Q: What does LDA give for gallium(II) sulfide (space group R-3m) (-1.5% uniaxial strain parallel to [0001])?
A: The volume per atom is 20.6 Å³ per atom.
Measurements on unstrained GaS (P63/mmc) find a volume of 21.57 Å³/atom (diffraction).

Q: What does PET-OMAD-S (machine-learned potential) give for Ga<sub>4</sub>BP<sub>4</sub>Sb (space group R3m) (external pressure of 3 GPa)?
A: The volume per atom is 19.0 Å³ per atom.

Q: What does r²SCAN+rVV10 give for Sr2TaNO3 (space group Cmcm) (-3.6% biaxial strain in the (010) plane)?
A: The volume per atom is 14.0 Å³ per atom.

Task: estimate the r²SCAN result for Mn3ZnO4 (space group P-43m) (remark: not the ground state).
Answer: volume per atom 13.0 Å³ per atom

Q: What does PBEsol give for Li<sub>6</sub>PO<sub>5</sub>I (space group F-43m)?
A: The volume per atom is 11.4 Å³ per atom.

Q: What does HSE06 give for 3R-LaCuO<sub>2</sub> ((0001) biaxial strain, ε = -2.4%)?
A: The volume per atom is 17.5 Å³ per atom.
As measured, unstrained LaCuO2 (R-3m) has a volume of 18.10 Å³/atom (diffraction).

Q: What does EAM (force field) give for CuAl<sub>4</sub> (space group R-3m)?
A: The volume per atom is 15.7 Å³ per atom.

Task: estimate the LDA result for SnTaNbO<sub>6</sub> (space group Cm) ((001) biaxial strain, ε = +0.5%).
Answer: volume per atom 14.0 Å³ per atom

Q: What does HSE06 give for Si<sub>2</sub>CGe (space group P-4m2) (-1% uniaxial strain parallel to [100])?
A: The volume per atom is 14.9 Å³ per atom.

Task: estimate the PET-OMAD-S (machine-learned potential) result for Ba<sub>3</sub>Pd<sub>3</sub>Zn<sub>3</sub>GaSi<sub>2</sub> (space group Cm).
Answer: volume per atom 23.1 Å³ per atom

Task: estimate the PBEsol result for ScInS<sub>2</sub> (space group R-3m) ((0001) biaxial strain, ε = -1%).
Answer: volume per atom 21.2 Å³ per atom

Q: What does PBEsol give for Zr<sub>2</sub>Pd<sub>2</sub>LiAg (space group Amm2)?
A: The volume per atom is 17.2 Å³ per atom.